Calculated properties

CuRh2Mg3 (P4/mmm) by PBEsol → lowest ω_opt(Γ) (< 0 if imaginary) 104.7 1/cm
ReWTaS6 (Cm) by HSE12s+SOC → calculated minimum direct band gap 1.412 eV, hole effective mass (harmonic mean over directions) 0.722 m_0
In2ScSe4 (R-3m), isolated sheet, 2L by r2SCAN+D3(BJ) → cleaving energy 0.3 J m-2
In4Mg4Ba5 (P-1), V_Ba× (4-fold site), 26-atom supercell, referenced to the pure elements by r2SCAN+SOC (remark: doubtful: it includes the strain energy of another functional's geometry) → defect formation enthalpy ΔHf 1.0 eV
RuNi4Al5 (P4/m) by LDA → density of states within about 0.2 eV of the Fermi energy 0.437 states/eV per atom
ScZr2Co (Pnma), (100) surface, 9.2 Å film by r2SCAN+rVV10 → density of states within about 0.2 eV of the Fermi energy 1.266 states/eV per atom
Ca2Zn3 (Immm), Al substituting for Zn (site 1 of 2), 16.7% Al by r²SCAN → unit-cell parameter a 4.446 Å, b 5.385 Å, cell length c 9.449 Å, mean dopant–neighbour distance over the 4 closest atoms 2.629 Å, relative change in volume per atom 0.958 %
GaPdBa(001) surface (P2_13), slab thickness = 10.2 Å by r2SCAN+SOC (remark: doubtful: it includes the strain energy of another functional's geometry) → surface energy 0.7 J m-2
MnCs2Cl6(110) surface (Fm-3m), slab thickness = 3.6 Å by WC → IP 6.2 eV
Cu6NiPt (C2/m) by SOGGA → density of states within about 0.2 eV of the Fermi energy 0.424 states/eV per atom
Pt5W(100) surface (Cmmm), slab thickness = 7.8 Å by PBEsol → surface energy 2.4 J m-2
Sn2Sr6O (P2_1/c) by r²SCAN → unit-cell parameter a 7.499 Å, b 7.457 Å, cell length c 12.95 Å
MoBaF6(11-20) surface (R-3m), slab thickness = 11.2 Å by PBEsol → maximum site-projected spin moment 1.365 Bohr magnetons
gallium(II) sulfide (GaS) (C2/m), V_Ga× (site 1 of 3), 36-atom simulation cell, S-rich chemical potentials by PET-OMat-S+D3(BJ) (machine-learned potential) → defect formation enthalpy ΔHf 1.4 eV
Al2In3N2P3(100) surface (Imm2), slab thickness = 5.6 Å by CHGNet 0.3.0 (machine-learned potential) → surface energy 0.5 J m-2
Co3Fe5V8Ta8 (P422) by MACE-MPA-0 (machine-learned potential) → shear modulus (VRH average) 55.44 GPa, modulus of elasticity (Hill average) 150.3 GPa, max. Γ phonon freq. (computed cell) 254.0 1/cm, enthalpy of mixing ΔH_mix from the P4/nbm end members TaVCo and TaVFe 9.224 meV atom⁻¹, VRH Poisson's ratio 0.355, aggregate compressional wave velocity VP 4.674 km/s
HfZnN2 (I-42d), S_N, 1-in-16 replacement by r²SCAN (remark: doubtful) → substitution energy E_sub 1.3 eV
arsenic trioxide (As2O3) (C2), isolated sheet, 2L by r2SCAN+D3(BJ) → cleaving energy 0.2 J m-2
Ta3S4 (P63/m), Cl substituting for S (6-fold site), 1 in 16 by r²SCAN → density of states within about 0.4 eV of the Fermi energy 0.340 states/eV per atom
Co4Ag5Cu3 (P3m1) by OFR2 (remark: doubtful: it includes the strain energy of another functional's geometry) → formation energy from the elements 0.2 eV atom⁻¹
β-manganese selenide by HSE06 → maximum site-projected spin moment 4.561 Bohr magnetons
Ga2TeSe4 (I4/m) by PBEsol+D3(BJ) → V/N 24 Å³/atom
GaSc3O, slab cut parallel to the (110) plane, roughly 13 angstroms thick, using the ordered phase's crystallographic axes by HSE06 → calculated band gap Eg 0.0 eV
ordered Cd0.5Zn0.5Se(11-20) surface (R3m), slab thickness = 6.2 Å by r²SCAN → calculated minimum direct band gap 2.068 eV [observed: bulk Cd0.5Zn0.5Se (alloy, F-43m): band gap = 2.1 eV (experimental value quoted from Adachi's 2009 compilation)]
Ca2GeP2(100) surface (Cmc2_1), slab thickness = 3.8 Å by WC → IP 2.3 eV
AgZrMg (P4/nmm) by MACE-MPA-0 (machine-learned potential) → lowest ω_opt(Γ) (< 0 if imaginary) 66.67 1/cm
NiFe2B(100) surface (Pnma), slab thickness = 7.9 Å by PBEsol → mean distance to the closest neighbouring atom 2.031 Å, extent of the slab's atomic coordinates along the surface normal 7.124 Å, shortest nearest-neighbor distance 1.997 Å
TcKRb2O4(100) surface (I-4), slab thickness = 15.8 Å by r²SCAN → IP 2.9 eV
Ru4WTi3(11-20) surface (R-3m), slab thickness = 10.8 Å by PBEsol → density of states within about 0.2 eV of the Fermi energy 0.645 states/eV per atom
GaInS3 (Cmc2_1), isolated sheet, 1L nanosheet by MACE-MPA-0+D3(BJ) (machine-learned potential) → cleaving energy 0.3 J m-2
AlAuNb(11-20) surface (P-6m2), slab thickness = 13.1 Å by LDA → workfunction 4.9 eV
La5Ag2Sb (I4/mcm), neutral La vacancy (12-fold site), 32-atom cell by r2SCAN+SOC → density of states within about 0.4 eV of the Fermi energy 1.157 states/eV per atom